Simulation summary

1. ZrSi2O6 (C2/c): GW (G0W0 from r2SCAN) calculated least direct gap 8.43 eV, quasiparticle weight at valence top 0.79, quasiparticle weight at conduction bottom 0.82, calculated band gap with spin-orbit coupling 8.28 eV, calculated least direct gap with spin-orbit coupling 8.42 eV
2. HfNi5Ge (P4/mmm): HSE calculated band gap 0.00 eV
3. intermetallic Y5Co2Au (I4/mcm): r²SCAN nearest neighbours (Co–Co) 2.22 Å, nearest neighbours (Y–Co) 2.91 Å, nearest neighbours (Y–Au) 3.13 Å
4. TaPdTe2 (tantalum palladium telluride) (P21/c): r2SCAN+rVV10 field gradient Vzz (Pd) 5.68 ×10²¹ V/m², field gradient's asymmetry (Pd) 0.38, quadrupole coupling size (Pd) 90.6 MHz, highest NQR line (Pd) 26.5 MHz, field gradient Vzz (Ta) 12.7 ×10²¹ V/m², field gradient's asymmetry (Ta) 0.57
5. VP2O7 (Fdd2): r2SCAN+U Neel temperature 1.9 K, mean field temperature 2.7 K, Curie Weiss temperature -1.8 K, magnon bandwidth 1.6 meV, fastest magnon speed 0.71 km/s, slowest magnon speed 0.37 km/s; vs experimental value: VP2O7 (C2/c): Néel temperature 1.93 K (from the ³¹P NMR relaxation rate, on a polycrystal)
6. intermetallic ZrIn (P4/mmm): r²SCAN volume 21.9 Å³ per atom
7. Ba5BiP2 (barium bismuth phosphide) (I4/mcm): HSE calculated least direct gap 0.23 eV
8. KHg(CN)2Cl·H2O (Pnma): r2SCAN+rVV10 formation energy -0.51 eV per atom
9. Pd2SbTe3 (P-3m1): HSE calculated band gap with spin-orbit coupling 0.00 eV
10. Ba2RuO5 (barium ruthenium oxide) (I4mm): r²SCAN distance to the next valence band 1.48 eV
11. intermetallic ScRhIrIn (F-43m): r²SCAN colour CIELAB (L*) 74, colour CIELAB (a*) -2, colour CIELAB (b*) 7, colour CIELAB (C*) 7
12. EuZrF7 (europium zirconium fluoride) (P21): r²SCAN mean Bader basin volume (Eu) 14.3 Å³, mean Bader basin volume (Zr) 9.9 Å³, mean Bader basin volume (F) 16.0 Å³